DFT results

[PBE] TaGaAs (C2): volume = 17 Å3/atom
[PBEsol] TiTaMo2 (Pmmm): mass density = 11.02 g/cm3, mean nearest-neighbour distance = 2.693 Å, unit-cell parameter a = 3.153 Å, b-axis length = 4.366 Å, c lattice constant = 4.604 Å, ⟨d_NN⟩ (Mo site, 8-fold coordination) = 2.741 Å
[LDA (VWN)] Sr2FePtO6 (P4/mmm): net magnetization = 0.4 μB per atom
[LDA] Mo3ReS8 (Imm2), -1.2% [100] uniaxial strain: DOS near E_F (about ±0.4 eV) = 0.225 states/eV per atom, strain energy = 1.504 meV/atom, uniaxial stress (+ tensile, − compressive) = -2.554 GPa
[MACE-MPA-0 (machine-learned potential)] HoOs2Sn2 (I4/mmm): volume = 22 Å3/atom
[PBEsol] CuNbO3 (R-3c), pressure: 6 GPa: volume = 11 Å3/atom; vs lab value: CuNbO3 (C2/m) at ambient pressure: volume = 13.54 Å³/atom (diffraction)
[r²SCAN+D3(BJ)] CuC5N3H4S (P21): calculated E_g^dir = 1.474 eV
[PET-OMat-S (machine-learned potential)] Co7Cu3 (Amm2), -1% [010] uniaxial strain: strain energy = 0.802 meV/atom, uniaxial stress (+ tensile, − compressive) = -2.370 GPa
[PBEsol] FeMn2CSn (P4/mmm): DOS near E_F (about ±0.2 eV) = 0.955 states/eV per atom, spin polarization near E_F = -19.23 %, largest local spin magnetic moment μ_spin = 1.258 Bohr magnetons
[SevenNet-0 (machine-learned potential)] Nb2Se5 (I4/mmm): volume = 41 Å3/atom
[PBEsol] Li2CdZnP2 (R3m), ε_biax = +2% in the (0001) plane: volume = 17 Å3/atom
[PBEsol] Al4Bi2AsSb (P-42m): lowest optical phonon frequency at Γ (imaginary shown as negative) = 42.40 cm^-1